Simulation summary

* SbTeBr [Pnma], (102) surface: r2SCAN+D4 surface energy 0.2 J/m2
* rutile iridium(IV) oxide: Ziman's formula (on r2SCAN's electron-phonon coupling, with PBEsol's spin-orbit correction) phonon-limited TCR at 300 K (r2SCAN, including any SOC correction) 0.562 % per K
* CrO5Si2 [No. 62]: r2SCAN magnetic moment per atom 0.0 Bohr magnetons per atom
* ordered BaSb1.5As0.5 [No. 6]: r2SCAN+rVV10 crystallographic density D_x 5.86 g/cc, formation energy with respect to competing phases 36 meV/atom, cohesive energy E_c 3.53 eV/atom, N(E_F) 0.15 per eV per atom
* (001)-oriented BaCsSb surface [No. 129]: r2SCAN IP 2.3 eV
* BeCdP4Sn2 [No. 82]: DD-r2SCANH with spin-orbit coupling calculated E_g 1.6 eV
* BaKSi2Te8TlZn2 [No. 16], temperature: 300: r2SCAN lattice thermal conductivity along [001] at 300 K obtained by solving the BTE with r2SCAN force constants 0.61 W/(m·K)
* Mg2O3Ti [No. 166]: r2SCAN κ_ph,a (300 K, r2SCAN BTE) 42.61 W/(m·K), lattice thermal conductivity along the b axis at 300 K (BTE, r2SCAN) 42.61 W/(m·K), lattice thermal conductivity along [001] at 300 K obtained by solving the BTE with r2SCAN force constants 22.37 W/(m·K), Λ_50 at 300 K (phonon BTE, r2SCAN) 28.9 nm, average lattice thermal conductivity κ_L at 300 K without isotope scattering (Boltzmann transport equation, r2SCAN) 41.73 W/(m·K), proportion of heat-carrying phonon scattering due to four-phonon interactions in an r2SCAN BTE calculation at 300 K 7.0 %
* Cl4O2Tm2Zn [No. 164]: HSE06 (remark: 4f levels left out) calculated E_g^dir 5.89 eV
* Ag2BiLi4Sb [No. 115]: r2SCAN+rVV10 formation energy per atom -0.4 eV/atom
* Bi3Pb [No. 12]: r2SCAN+rVV10 cell volume per atom 34 Å3/atom
* CsCu3O2 [No. 164]: r2SCAN+U cell volume per atom 21 Å3/atom [lab value: volume 21.65 Å³/atom (diffraction)]
* CoCuSn2Zr2 [No. 115]: HSE06 calculated E_g 0.4 eV
* CoSbTe [No. 198]: r2SCAN shear modulus of elasticity 79 GPa, tensile modulus 188 GPa
* HgO3Pb [No. 194]: r2SCAN cell volume per atom 22 Å3/atom
* Nb3O6Y [No. 189]: r2SCAN bulk elastic modulus 173 GPa